wurtzite MgSe in P63mc, (11-20) surface, 4.2 Å film by PET-OMAD-S (machine-learned potential) -> E_surf 0.41 J/m2
trigonal Zn5CdS6 in No. 156, Cl_{S} defect (site 1 of 6), 1 in 18 by PET-OMAD-S (machine-learned potential) -> ΔE_sub 0.77 eV
rhombohedral CdMgSSe in No. 160 by DFT-PBEsol -> volume per atom 25.7 Å^3/atom
rhombohedral NbTaLiNaO6 in No. 146 by DFT (LDA) -> me* 1.01 m0
monoclinic NiCoSi4 in No. 12, (001) surface, 19.3 Å film by DFT-PBEsol -> WF 5.08 eV
hexagonal SnKP in No. 186, Va_{P}⁰ defect, 24-atom cell, from the pure elements by DFT-PBEsol (remark: doubtful) -> formation enthalpy 1.69 eV
Zn4Sn4SbP7 in P1 by DFT-r2SCAN -> hole effective mass (harmonic mean over directions) 0.167 m0, mixing energy relative to ZnSnSb2 and ZnSnP2 in the I-42d structure 24.65 meV/atom
orthorhombic HInO2 in No. 31 by SevenNet-0+D3(BJ) (machine-learned potential) -> volume per atom 10.2 Å^3/atom; vs lab value: volume = 9.80 Å³/atom (diffraction)